Simulation summary

rhombohedral La₄Ru₁₂Rh₃SbAs₄₈ (No. 148), Hᵢ center / r²SCAN / single-atom hydrogen binding energy in the host -1.11 eV / effective volume of one added hydrogen atom 5.1 Å3 / net spin moment change of the simulation cell after inserting one hydrogen atom 0.00 μB
hexagonal NiZnGe (No. 194) / r²SCAN / crystal density 8.07 g/cc / energy above the lowest-energy combination of other phases 246 meV atom⁻¹ / atomisation energy per atom 3.28 eV/atom / DOS at E_F 0.38 per eV per atom
hexagonal UTaC₂ (No. 194), (101̄0) slab / r²SCAN / work function 2.93 eV
MgIn14RuO24 (C2) / r²SCAN / formation energy -1.82 eV/atom
monoclinic Rb₂BaCa₂ThO₆ (No. 12) / HSEsol / volume per atom 17.2 A^3/atom
fluorite CaF₂ / HSE06 / calculated smallest valence-to-conduction band separation at the same k-point 9.81 eV; vs lab value: smallest direct gap = 12.1 eV (far-UV reflectance)
monoclinic Ca₁₂Mg₆Sb₄As₂S₉ (No. 12), (102) slab / r2SCAN+rVV10 / ionisation energy 3.83 eV
rhombohedral NaSc(CO₃)₂ (No. 148), (011̄2) slab / r²SCAN / surface formation energy 0.51 J/m2
2H-MoS2 (P63/mmc) / r2SCAN+rVV10 / modulus of rigidity 40 GPa / modulus of elasticity in tension 97 GPa; vs lab value: Young's modulus = 200 GPa (bulk, approximate)
monoclinic K₂MoO₄ (No. 12) / r²SCAN / stabilization energy due to electron self-trapping 1.00 eV / self-trapped electron level depth 2.32 eV / depth of the self-trapped electron level on Mo 2.32 eV
cubic Ca₃CdSe₄ (No. 221) / r2SCAN+rVV10 / crystal density 4.55 g/cc / energy above the lowest-energy combination of other phases 36 meV atom⁻¹ / atomisation energy per atom 4.25 eV/atom
orthorhombic YSnS₂I (No. 62) / r2SCAN+rVV10 / modulus of rigidity 11 GPa / modulus of elasticity in tension 28 GPa
cubic Ni₆IrSb (No. 225) / r²SCAN / formation energy -0.01 eV/atom
rhombohedral Zr₅N₆F₂ (No. 166) / r2SCAN+rVV10 / crystal density 6.16 g/cc / energy above the lowest-energy combination of other phases 67 meV atom⁻¹ / atomisation energy per atom 6.93 eV/atom
tetragonal TaNi₅Be₂ (No. 129) / r²SCAN / total magnetic moment per atom 0.00 μ_B/atom
Zr2MoCN (P4/nmm), (110) surface / r²SCAN / work function 3.59 eV